Calculated properties

FrRb<sub>2</sub>Ag<sub>3</sub>As<sub>2</sub> in R-3m, #166 by PBEsol => bulk modulus 24 GPa
lithium superoxide (LiO<sub>2</sub>) in Immm, #71 by optB88-vdW => volume 9 Å³ per atom; vs expt.: LiO2 (Fm-3m): volume 8.59 Å³/atom (diffraction)
Ag2SnS2Te in Cmc21 by r2SCAN => formation energy -0.3 eV per atom
Pb<sub>2</sub>H<sub>2</sub>O<sub>2</sub>ClBr in P3m1, #156 by r2SCAN => volume 20 Å³ per atom
Cs<sub>4</sub>PI in R-3m, #166 by PBEsol => lowest optical phonon at the zone centre (negative if imaginary) 25.59 cm⁻¹
magnesium selenide (MgSe) in R3m, #160, +3% strain along [1-100], no Poisson relaxation by PBEsol+D3(BJ) => energy relative to the unstrained cell 5.134 meV/atom, uniaxial stress, positive in tension 2.082 GPa
orthorhombic BaNi<sub>2</sub>P<sub>4</sub> by AM05 => calculated band gap 0.0 eV
K2AlInO4 in P2/m by r2SCAN (remark: without LO-TO splitting) => highest zone-center phonon 568 cm⁻¹